formula	space group	case	theory	result	experiment
C18H10Cl2	P-1, no. 2	under 1 GPa	r²SCAN+D3(BJ)-ATM	theoretical energy band gap 1.17 eV	-
BaPd2Sb2	I4/mmm, no. 139	-	MACE-MPA-0 (machine-learned potential)	average volume per atom 25.4 Å³/atom	-
CrPt3	I4/mmm	spins parallel	r²SCAN	average volume per atom 14.9 Å³/atom	CrPt3 (Pm-3m): volume = 14.52 Å³/atom (diffraction)
HfAlPd6	P4/mmm	-	PET-OMat-S (machine-learned potential)	lowest zone-center optical phonon frequency (negative if imaginary) 56.19 cm^-1	-
SnTeS4	P2/m, no. 10	under +1.5% shear between [100] and [010]	HSE06+D3	theoretical direct band gap 1.690 eV; strain-induced change in total energy 0.094 meV/atom; tangential stress 0.078 GPa	-
Ti4CrMoPt2	P4/mmm, no. 123	-	PBEsol	lowest zone-center optical phonon frequency (negative if imaginary) 84.68 cm^-1	-
Si2SO3	C2, no. 5	C2 configuration, 54% heteroatomic pairs	r²SCAN	average volume per atom 16.6 Å³/atom	-
BiInS3	Cmc21	-	rev-vdW-DF2	average volume per atom 26.9 Å³/atom	-